DFT results

BiSbS3 (space group C2/m), sheet, 2 layers by r²SCAN+rVV10 → electron affinity χ 4.90 eV
ZnGeN2 (space group R3m), (11-20) surface, 9.5 Å film by LDA → electron affinity χ 5.30 eV
Ruddlesden-Popper Ba$_{2}$SnO$_{4}$ (space group I4/mmm, #139), (001) surface, slab thickness = 19.9 Å by HSE06@PBE → electron affinity χ 1.04 eV
MoSSe (space group P-3m1), sheet, 2 layers by r2SCAN → electron affinity χ 3.74 eV
cubic SrF$_{2}$, (111) surface, slab thickness = 10.1 Å by PBE → electron affinity χ 1.39 eV
Hg (space group Im-3m), (001) surface, 5.7 Å film by PBE → electron affinity χ 3.90 eV
gallium aluminum phosphide (GaAlP$_{2}$) (space group R3m, #160), (11-20) surface, slab thickness = 7.8 Å by PBEsol → electron affinity χ 4.32 eV
KBiS2 (space group R-3m), (11-20) surface, 10.4 Å film by HSE06 → electron affinity χ 2.96 eV
GeSb$_{2}$Se$_{4}$, two-dimensional crystal by r²SCAN+rVV10 (remark: doubtful) → electron affinity χ 4.67 eV
zinc-blende GaN (space group F-43m), (110) surface, 8.1 Å film by PBEsol → electron affinity χ 4.27 eV [measured: GaN (wurtzite, P63mc): electron affinity 4.2 eV]
GeBiAsSe$_{4}$, two-dimensional crystal by PBEsol (remark: doubtful) → electron affinity χ 4.96 eV
magnesium lead iodide (MgPb$_{3}$I$_{8}$) (space group P2/m, #10), two-dimensional crystal, 2 monolayers by PBE+D3(BJ) → electron affinity χ 3.57 eV
trirutile-type MgTa$_{2}$O$_{6}$, (001) surface, slab thickness = 18.4 Å by HSE06@PBE → electron affinity χ 4.11 eV
CdZn$_{3}$S$_{2}$Se$_{2}$ (space group P3m1, #156), (11-20) surface, slab thickness = 8.0 Å by revPBE → electron affinity χ 3.79 eV
indium gallium oxide (InGaO$_{3}$) (space group R-3, #148), (0001) surface, slab thickness = 14.1 Å by PBE → electron affinity χ 4.32 eV
indium gallium selenide (InGaSe$_{2}$) (space group C2/m, #12), two-dimensional crystal, 1-layer-thick film by HSE06@PBE → electron affinity χ 3.78 eV
Cd$_{2}$SSe (space group R3m, #160), (11-20) surface, slab thickness = 6.4 Å by HSE06@PBE → electron affinity χ 4.01 eV
rutile (TiO$_{2}$), (110) surface, slab thickness = 6.5 Å by PBEsol → electron affinity χ 5.17 eV [measured: TiO2 (rutile, P42/mnm): electron affinity 3.9 eV (approximate)]
lead oxide (Pb$_{2}$O$_{3}$) (space group Cmcm, #63), (010) surface, slab thickness = 5.5 Å by PBEsol → electron affinity χ 3.87 eV
calcium fluoride (CaF$_{2}$), (010) slab, thickness of about 7 Å, with substitution of the outermost F by Cl by PBEsol+D3(BJ) → electron affinity χ 2.02 eV
KCaCO$_{3}$F (space group P-6m2, #187), (11-20) surface, slab thickness = 10.3 Å by LDA → electron affinity χ 2.13 eV
GaNbO4 (space group I-4m2), (100) surface, 7.6 Å film by PBEsol → electron affinity χ 4.24 eV
hafnium zirconium oxide (HfZrO$_{4}$) (space group Pc, #7), (010) surface, slab thickness = 10.5 Å by PBEsol → electron affinity χ 3.34 eV
In3PAsSb (space group Imm2), (100) surface, 8.7 Å film by r2SCAN → electron affinity χ 3.99 eV
R8 Si (space group R-3), (10-10) surface, 6.1 Å film, hydrogen-capped by HSE06 → electron affinity χ 3.28 eV
magnesium cadmium zinc oxide (MgCdZnO$_{3}$) (space group Imm2, #44), (100) surface, slab thickness = 10.0 Å by LDA → electron affinity χ 5.00 eV
tin sulfide (SnS) (space group Pnma, #62), (010) surface, slab thickness = 6.0 Å by r2SCAN → electron affinity χ 4.24 eV [measured: SnS (Pnma): electron affinity 3.65 eV (single crystal, 300 K, XPS and IPES)]
ferroelectric LiNbO$_{3}$, (11-20) surface, slab thickness = 7.6 Å by LDA → electron affinity χ 4.74 eV [measured: LiNbO3 (R3c): electron affinity 1.5 eV]
RbGaF4, (100) film, about 7 Å thick (on the ordered crystal's own axes), with H for the outermost F by LDA (remark: doubtful) → electron affinity χ 1.62 eV
ZrS2 (space group P63mc), sheet, 1 layer by PBE+D3(BJ) → electron affinity χ 5.29 eV
PbCdSSe (space group P6$_{3}$mc, #186), (10-10) surface, slab thickness = 7.1 Å by PBE → electron affinity χ 3.75 eV
demicheleite-(I) (BiSI) (space group Pnma, #62), (010) surface, slab thickness = 4.2 Å by HSE06@PBE → electron affinity χ 3.88 eV [measured: BiSI (Pnma): electron affinity 4.3 eV (film, nanostructure, UPS ionisation energy minus optical gap)]